Computed values

NaNbTe2 (P-6m2) by MACE-MPA-0 (machine-learned potential) => atomic volume 25.4 Å^3/atom
ordered Ga0.2In0.6Al0.2N (R3m), -1.5% [11-20] uniaxial strain by PET-OMAD-S (machine-learned potential) => atomic volume 13.6 Å^3/atom
C14H24N2NiO15P4 (C2/c), at p = 1 GPa by r2SCAN+rVV10 => atomic volume 8.8 Å^3/atom; vs measured: C14H24N2NiO15P4 (C2/c) at ambient pressure: volume 9.56 Å³/atom (293 K, diffraction)
Mg3RuPd2InPb2 (Amm2) by PBEsol => atomic volume 19.1 Å^3/atom
Ti2MnFeIr2Al2 (P-4m2) by HSE12 (remark: doubtful: the cell isn't fully relaxed) => atomic volume 13.9 Å^3/atom
LiAlTiSe4 (I-4) by SevenNet-l3i5+D3(BJ) (machine-learned potential) => atomic volume 24.5 Å^3/atom
MgSn4Se5 (I4/m) by LAK => atomic volume 28.9 Å^3/atom
CoAg (R-3m) by PBEsol => atomic volume 13.7 Å^3/atom
Pb3CdSe4 (P4/mmm), biaxial ε∥ = +2%, (100) plane by r²SCAN => atomic volume 28.8 Å^3/atom
CoAu2SnIn (P3m1) by PBEsol => atomic volume 18.7 Å^3/atom
CoPtCu5 (R3m), biaxial ε∥ = +1.2%, (0001) plane by PBEsol => atomic volume 12.1 Å^3/atom
Ti3Pd2PtIn3 (P-62m) by r2SCAN+rVV10 => atomic volume 17.4 Å^3/atom